Experimentally, AlAs (F-43m) has a volume of 22.67 Å³/atom (diffraction). DFT (PBEsol) gives WZ aluminum arsenide an average volume per atom of 22.8 Å^3/atom.

DFT-LDA predicts that Ga₃B₃N₅As in P3m1, no. 156 has a density of states N(E) averaged over approximately EF ± 0.4 eV of 0.120 states/eV per atom.

In experiments on unstrained BaZrO3 (cubic perovskite, Pm-3m), the highest zone-centre phonon is 520 cm⁻¹ (ceramic, IR spectroscopy). DFT (PBE) predicts that cubic perovskite barium zirconate (-2% biaxial strain in the (111) plane) (remark: without LO-TO splitting) has a highest optical phonon frequency at Γ of 521 1/cm.

Experiment gives TiSi2 (Fddd) a = 4.8, b = 8.268, c = 8.552 Å (diffraction, on the paper's own axes). Experiment gives unstrained TiSi2 (orthorhombic, Fddd) a density of 4.15 g/cm³ (theoretical density). DFT-LDA predicts that C54 titanium disilicide (-1% biaxial strain in the (001) plane) has a lattice constant a of 4.686 angstrom, a b-axis lattice constant of 8.056 angstrom, a cell parameter along the c axis of 8.480 angstrom, a ρ_calc of 4.317 g/cm^3, a nearest-neighbor distance averaged over all atoms of 2.508 angstrom and a min. Ti–1NN distance of 2.520 angstrom.

r2SCAN meta-GGA predicts that the scandium indium aluminum nitride ScInAl₂N₄ in P3m1, no. 156 has a compression modulus of 170 GPa.

GFN1-xTB (tight binding) gives Al₄P₂AsSb in Cm, no. 8 a compression modulus of 70 GPa.

Experimentally, VB (Cmcm) has a volume of 9.43 Å³/atom (diffraction). PET-OMAD-S (machine-learned potential) predicts that CrB-type VB in Cmcm has an average volume per atom of 8.9 Å^3/atom.

LDA+SOC predicts that TaZrCN in P3m1, no. 156 has a density of states N(E) averaged over approximately EF ± 0.2 eV of 0.694 states/eV per atom and a mean carrier speed at the Fermi energy of 2.988 10⁵ m/s.

r2SCAN meta-GGA predicts that the hafnium vanadium oxide HfVO₄ in Pc, no. 7 has a maximum site-projected spin moment of 1.017 μB.

DFT (PBE) predicts that NbRuB in P-62m has a ΔHf of -0.53 eV atom⁻¹.

r²SCAN+D4 predicts that ordered Mg₀.₂Zn₀.₈O in C2/m, no. 12 (+0.75% uniaxial strain along [001]) has a me* of 0.25 m_e.

revPBE+D3(BJ) gives In₃P₂Sb in P3m1, no. 156 a compression modulus of 56 GPa.

r2SCAN meta-GGA gives ordered Sc₀.₅Al₀.₅N in P-6m2, no. 187 a me* of 0.58 m_e.

LAK gives CsBa₂PI₂ in P-6m2, no. 187 a me* of 0.45 m_e.

DFT (PBE) gives B2 PdAl in Pm-3m a density of states N(E) averaged over approximately EF ± 0.2 eV of 0.316 states/eV per atom and a mean carrier speed at the Fermi energy of 10.61 10⁵ m/s.

GFN1-xTB (tight binding) gives SnSi3 in P3m1 (+1.6% uniaxial strain along [11-20]) a softest optical mode frequency at q = 0 (negative if unstable) of 54.65 1/cm.

PET-OMat-S (machine-learned potential) predicts that In3Ga2AlN6 in P3m1 (-1.5% uniaxial strain along [11-20]) has an E_strain of 1.885 meV per atom and a longitudinal stress in uniaxial tension (+) or compression (−) of -2.977 GPa.

revTPSS predicts that dinickel germanide (Ni₂Ge) in P6₃/mmc, no. 194 has an average volume per atom of 11.2 Å^3/atom.

PET-OMat-S+D3(BJ) (machine-learned potential) predicts that the magnesium zinc oxide Mg₂ZnO₃ in P-3m1, no. 164 has an average volume per atom of 9.5 Å^3/atom.

In experiments on unstrained Zr2N2S (P-3m1), a = 3.605, c = 6.412 Å (diffraction). DFT (PBEsol) gives Zr2N2S in P-3m1 (-1.2% biaxial strain in the (11-20) plane) a lattice constant a of 3.572 angstrom, a cell parameter along the c axis of 6.294 angstrom, a ρ_calc of 5.726 g/cm^3, a nearest-neighbor distance averaged over all atoms of 2.241 angstrom, a min. N–1NN distance of 2.112 angstrom and a maximum first-shell bond length around nitrogen of 2.153 angstrom.

DFT (PBEsol) gives FeCo₉ intermetallic in P-6m2, no. 187 (at 6 GPa) a calculated band gap of 0.00 eV.

DFT (PBE) predicts that BaCeO2F2 in R3m (+1% biaxial strain in the (10-10) plane) has an average volume per atom of 17.1 Å^3/atom.

DFT-LDA gives Li₅AlN₂Te in P4/mmm, no. 123 a C13 of 21.38 GPa, a C33 of 169.8 GPa and a C44 of 18.17 GPa.

DFT (PBEsol) gives β-Ga2O3 in C2/m (-1.5% biaxial strain in the (010) plane) an E_strain of 5.526 meV per atom and an average in-plane stress (σxx + σyy)/2 (tensile > 0) of -5.325 GPa.